## silver nickel germanide Ag<sub>2</sub>NiGe in P3m1, #156, P = 5 GPa
DFT-PBE results
volume per atom: 15 Å³/atom

## TaWCr2P4 in Amm2, +6.75% shear strain between [100] and [010]
DFT (r2SCAN) results
average nearest-neighbor distance ⟨d<sub>NN</sub>⟩: 2.331 Å
shortest bond length from P to its first coordination sphere: 2.296 Å
maximum distance from P to its first-shell neighbors: 2.564 Å

## yttrium scandium indium nitride Y<sub>2</sub>ScInN<sub>4</sub> in Cm, #8
DFT-PBEsol results
v<sub>t</sub> (polycrystal): 4.085 km s⁻¹
Θ<sub>D</sub> (elastic): 572.4 K

## tantalum hafnium silicide Ta<sub>2</sub>HfSi<sub>6</sub> in C222, #21
DFT-PBEsol results
enthalpy of formation: -0.6 eV atom⁻¹

## SrCaHf2O6 in P4/mmm, at 8 GPa
DFT (LDA) results
volume per atom: 13 Å³/atom

## 2H-PbI2 in P-3m1
MS2 results
calculated band-gap energy: 2.4 eV
lab value: band gap 2.3 eV

## zinc gallium aluminum oxide ZnGaAlO<sub>4</sub> in Imma, #74, +2.4% isotropic strain within the (001) plane
HSE06@PBE results
calculated smallest direct gap: 4.893 eV

## MnCuZnAl intermetallic in P4mm, #99, P = 8 GPa
DFT-PBE results
magnetic moment per atom: 0.6 μB/atom

## zirconium niobium nitride Zr<sub>2</sub>Nb<sub>3</sub>N<sub>5</sub> in I4/mmm, #139
PET-OMat-S (machine-learned potential) results
volume per atom: 12 Å³/atom

## sodium titanium oxide NaTi<sub>2</sub>O<sub>3</sub> in P-3m1, #164
DFT-PBE results
DOS near E<sub>F</sub> (about ±0.2 eV): 0.348 states/eV per atom

## cubic BaZrO3 in Pm-3m, -1.5% biaxial strain in the (001) plane
hybrid DFT (HSE06) results
calculated band-gap energy: 4.6 eV
lab value: unstrained BaZrO3 (cubic perovskite, Pm-3m): band gap 4.8 eV (powder, UV-visible spectroscopy)

## InSbTe<sub>3</sub>, 2D form
PBEsol+D3+SOC results
remark: doubtful
electron affinity: 4.5 eV

## yttrium lead titanium oxide Y<sub>2</sub>PbTiO<sub>6</sub> in R32, #155
optB88-vdW results
lowest zone-center optical phonon frequency (negative if imaginary): -282.0 cm-1

## PbTe in P63/mmc
RPBE results
calculated band-gap energy: 1.0 eV
lab value: PbTe (Fm-3m): band gap 0.3 eV (approximate)

## yttrium scandium indium nitride YSc<sub>4</sub>InN<sub>6</sub> in Cm, #8
DFT (LDA) results
directionally averaged hole effective mass (harmonic mean): 0.406 mₑ

## 4H-SZn, P63mc (form 2) before relaxation
DFT-PBE results
remark: doubtful: it includes the strain energy of another functional's geometry
ΔE relative to P63mc (form 1): 0.89 meV per atom

## GeSe, sheet, -1% biaxial strain in its plane
DFT-PBE results
average nearest-neighbor distance ⟨d<sub>NN</sub>⟩: 2.545 Å
z<sub>max</sub> − z<sub>min</sub> of the atomic positions: 2.637 Å
shortest bond length from Se to its first coordination sphere: 2.545 Å
maximum distance from Se to its first-shell neighbors: 2.657 Å

## Sc2In2AlN5 in C2/m
DFT-PBEsol results
electron effective mass: 0.51 mₑ

## NiRu intermetallic in R-3m, #166, +3.6% isotropic strain within the (0001) plane
DFT-PBE results
DOS near E<sub>F</sub> (about ±0.2 eV): 1.600 states/eV per atom
⟨v<sub>F</sub>⟩: 2.861 10⁵ m/s
strain energy E<sub>s</sub>: 50.35 meV per atom
average in-plane normal stress (+ tensile, − compressive): 16.12 GPa

## 1H-CaAlSi in P-6m2, +1.5% biaxial strain in the (0001) plane
MACE-MPA-0 (machine-learned potential) results
lowest zone-center optical phonon frequency (negative if imaginary): 93.41 cm-1

## monteponite (CdO), P = 3 GPa
DFT-PBEsol results
volume per atom: 13 Å³/atom
lab value: CdO (Fm-3m) at ambient pressure: volume 12.94 Å³/atom (diffraction)

## La4CuInO8 in C2/m
DFT-PBEsol results
In-site bond length averaged over the 4 nearest neighbours: 2.089 Å

## tetragonal S<sub>2</sub>Si in I-42d, #122
PBE+D3 results
remark: without LO-TO splitting
top zone-centre optical mode: 535 cm-1
lab value: S2Si (bulk chain structure of edge-sharing tetrahedra, Ibam): highest zone-centre phonon 630 cm⁻¹ (Raman)

## GeSi<sub>5</sub>TiW<sub>2</sub> in I4mm, #107
DFT-PBE results
DOS near E<sub>F</sub> (about ±0.2 eV): 0.234 states/eV per atom